Calculated properties

Cu2SnGeO4 in Cm, No. 8 | rev-vdW-DF2 | cell length a: 5.442 Å | b-axis length: 5.425 Å | cell length c: 8.324 Å | ρ: 5.168 g/cc | average nearest-neighbour interatomic distance: 1.989 Å | conventional-cell β: 90.30 deg
hexagonal close-packed technetium, under uniaxial strain of +2.4% in the [1-100] direction, other dimensions fixed | WC+SOC | computed band gap: 0.00 eV [experiment: unstrained Tc (P63/mmc): band gap = 0 eV (a metal, no gap)]
Cu2NiSn in F-43m | DFT-r2SCAN | density of states within about 0.2 eV of the Fermi energy: 0.356 states/eV per atom | ⟨vF⟩: 9.074 10⁵ m/s
cobalt zinc oxide CoZn5O6 in P3m1, No. 156 | DFT-PBE | maximum site-projected spin moment: 2.645 μB